First-principles data

We ran hybrid DFT (HSE06) on sulvanite Cu3NbS4 (space group P-43m) and found that its calculated minimum direct band gap is 3.16 eV.
When B1 BaO (with r2SCAN cell and atomic positions) is calculated with G0W0 from HSE06, the calculated minimum direct band gap is 4.30 eV. Experimentally, it has a smallest direct gap of 3.98 eV (NaCl type, single crystal, 2 K, direct gap at X point).
We ran PBE0 on galenobismutite (PbBi₂S₄) (remark: it relaxed far from the starting structure) and found that its calculated minimum direct band gap is 2.33 eV.
When carlinite (Tl₂S) (at the r2SCAN+rVV10 geometry) is calculated with HISS, the calculated minimum direct band gap is 1.62 eV. Measurements on it find a band gap of 1.12 eV (anti-CdI2-type superstructure, optical absorption).
When sillenite Bi₁₂GeO₂₀ (with r2SCAN cell and atomic positions) is calculated with QSGW with the vertex, the calculated minimum direct band gap is 4.83 eV.
We ran hybrid DFT (HSE06) on Na₂In₂SiS₆ (space group Cc, No. 9) and found that its calculated minimum direct band gap is 3.51 eV. In the lab, Na2In2SiS6 (Cc) shows a band gap of 3.27 eV (monoclinic).
When CsSnI3 (space group Pnma) is calculated with hybrid DFT (HSE06) (remark: it relaxed far from the starting structure), the calculated minimum direct band gap is 1.09 eV.
When titanite-type CaSi₂O₅ is calculated with HSEsol, the calculated minimum direct band gap is 7.25 eV.
When sodium beta-alumina (NaAl₁₁O₁₇) is calculated with PBE0, the calculated minimum direct band gap is 7.23 eV. Measurements on it find a band gap of 6.0 eV (β-alumina).
When tetragonal BiOBr (at the r2SCAN+rVV10 geometry) is calculated with CAM-B3LYP, the calculated minimum direct band gap is 6.01 eV. Experiment gives it a smallest direct gap of 3.0 eV (293 K, optical absorption).
We ran BEEF-vdW on tetragonal TlSe and found that its calculated minimum direct band gap is 0.84 eV. Experiment gives it a smallest direct gap of 1.05 eV (along c, polarised optical measurement).
When rock-salt BaS is calculated with hybrid DFT (HSE06), the calculated minimum direct band gap is 3.27 eV. Experiment gives BaS (Fm-3m) a smallest direct gap of 3.94 eV (NaCl structure, 2 K, at X).